Computed values

SCAN gives trigonal MoN2Nb [P3m1, No. 156] a DOS near E_F (about ±0.4 eV) of 0.377 states/eV per atom.
As measured, TlCl (cubic, Pm-3m) has a bulk modulus of 23.56 GPa. r2SCAN+SOC predicts that cubic thallous chloride [Fm-3m, No. 225] has a compression modulus of 22 GPa.
PBE gives orthorhombic Fe6MnPt [Cmmm, No. 65] (under an applied pressure of 1.5 GPa) a DOS near E_F (about ±0.2 eV) of 1.007 states/eV per atom, a spin polarization near the Fermi level of 16.49 % and a maximum spin magnetic moment on a single atom of 2.492 μB.
PBEsol predicts that monoclinic Al6N5Sb [Cm, No. 8] has a calculated energy gap of 0.00 eV.
PBEsol gives trigonal Cd4S3Te [P3m1, No. 156] a volume per atom of 27.0 Å3/atom.
HSE06@PBE predicts that orthorhombic CsInOS [Pmm2, No. 25] has a calculated energy gap of 1.21 eV.
PET-MAD-S 1.6 (machine-learned potential) predicts that tetragonal AgHSeSr [P4/nmm, No. 129] has a Hill shear modulus of 24.79 GPa, a Young's modulus E in the Hill approximation of 63.32 GPa, a C11 of 94.58 GPa, a C12 of 26.33 GPa, a C13 of 33.24 GPa and a C33 of 59.03 GPa.
r²SCAN predicts that hexagonal BiGaRu3Y [P-6m2, No. 187] (remark: doubtful) has a spin polarization near the Fermi level of -41.58 %.
rev-vdW-DF2 predicts that trigonal SeTe3Zr2 [P3m1, No. 156] (+1% (0001) biaxial strain) (remark: doubtful) has a c of 13.50 Å and a strain component in the direction normal to (0001) of -0.550 %.
PET-OMAD-S (machine-learned potential) gives rhombohedral Cd6Mg2S3Se5 [R3m, No. 160] a volume per atom of 20.8 Å3/atom.
MS2 predicts that LiCd5O3F5 [R3m] (remark: doubtful: it includes the strain energy of another functional's geometry) has an enthalpy of formation of -1.72 eV atom⁻¹.
SevenNet-l3i5 (machine-learned potential) gives orthorhombic NbS5Ta [Amm2, No. 38] (remark: doubtful: it relaxed to a cell whose proportions differ from the given one's by over 8%) a volume per atom of 25.3 Å3/atom.
PBEsol gives AlGaN2 [P3m1] an orientationally averaged effective hole mass (harmonic average) of 0.677 m₀.
PBEsol predicts that tetragonal Al2CuIr [P4/mmm, No. 123] (ε_biax = -3% in the (100) plane, all other strains zero) has a calculated energy gap of 0.00 eV.
Stillinger-Weber (force field) predicts that tetragonal SeTeZn2 [P-4m2, No. 115] (-0.5% (100) biaxial strain) has an E(ε) − E(0) of 0.522 meV atom⁻¹ and an avg. in-plane stress (+ = tension) of -0.644 GPa.
PBE+D3(BJ) predicts that orthorhombic AuClINa [Pmm2, No. 25] has a density of 5.951 g/cc, a lattice parameter along the a axis of 4.549 Å, a cell length b of 5.086 Å, a c of 4.610 Å and a mean Na-site bond distance (CN = 8) of 3.165 Å.
PBEsol predicts that orthorhombic AsCaIMg [Pmm2, No. 25] (ε_biax = +3% in the (001) plane, all other strains zero) has a calculated energy gap of 0.96 eV.
When unstrained Ta2O5 (Amm2) is measured, the band gap is 4.0 eV (powder, diffuse reflectance). PBE0 gives orthorhombic tantalum(V) oxide [Pbam, No. 55] (ε_biax = -3% in the (001) plane, all other strains zero) a calculated lowest direct bandgap of 5.182 eV.
PBE predicts that Ti2TaNbSi2Ge2 [Pmm2] has a volume per atom of 15.9 Å3/atom.
PBE predicts that rhombohedral S3SiZn [R3c, No. 161] has an enthalpy of formation of -0.40 eV atom⁻¹.
LDA predicts that trigonal titanium(II) bromide [P-3m1, No. 164] has a volume per atom of 21.2 Å3/atom.
PBEsol predicts that hexagonal C2GeTi [P6_3mc, No. 186] (constrained to the TiSiC2 lattice) has an average nearest-neighbour interatomic distance of 1.946 Å and a mean Ge-site bond distance (CN = 4) of 1.944 Å.
r²SCAN predicts that a sheet of ScGeBiTe4 has a lattice parameter along the a axis of 4.269 Å, an average nearest-neighbour interatomic distance of 2.963 Å and an out-of-plane distance between the outermost atoms of 10.68 Å.
In experiments on unstrained SiO2 (amorphous, fused silica), the band gap is 9.0 eV (298 K). HSE06@PBE gives monoclinic silicon(IV) oxide [C2/c, No. 15] (+1.6% uniaxial deformation along [001], cell otherwise fixed) a calculated energy gap of 7.43 eV.
PBEsol gives Ag2TaNbO6 [R3] (+1.2% biaxial strain in the (0001) plane) a strain component in the direction normal to (0001) of -1.310 %.
r²SCAN gives a sheet of Nb2CO2 (-1% biaxial strain in its plane) a work function φ of 5.76 eV.
PBEsol gives rhombohedral KNbO3 [R3m] (remark: doubtful) an orientationally averaged effective hole mass (harmonic average) of 1.494 m₀.
PBE predicts that FeNi2Ge [P4/mmm] (+2% biaxial strain in the (001) plane) (remark: not the ground state) has a DOS near E_F (about ±0.2 eV) of 0.842 states/eV per atom, an average band velocity magnitude at E_F of 2.166 10⁵ m/s, a spin polarization near the Fermi level of -50.30 %, a maximum spin magnetic moment on a single atom of 2.281 μB, an E(ε) − E(0) of 7.196 meV atom⁻¹ and an avg. in-plane stress (+ = tension) of 4.733 GPa.
SCC-DFTB (tight binding) predicts that body-centered cubic metallic silver has a DOS near E_F (about ±0.2 eV) of 0.350 states/eV per atom, an average band velocity magnitude at E_F of 11.51 10⁵ m/s and an energy relative to the R-3m phase of 6.82 meV atom⁻¹.
PBE gives a sheet of ScBiSb2Se2Te4 an electron effective mass m* of 0.17 m₀.
r²SCAN predicts that monoclinic AlO3Sc [C2/m, No. 12] (remark: doubtful) has an orientationally averaged effective hole mass (harmonic average) of 2.411 m₀.
PET-MAD-S 1.6 (machine-learned potential) gives rhombohedral In3N7Sc4 [R-3m, No. 166] (R-3m-type order, 14% pairs of dissimilar atoms) a volume per atom of 11.8 Å3/atom.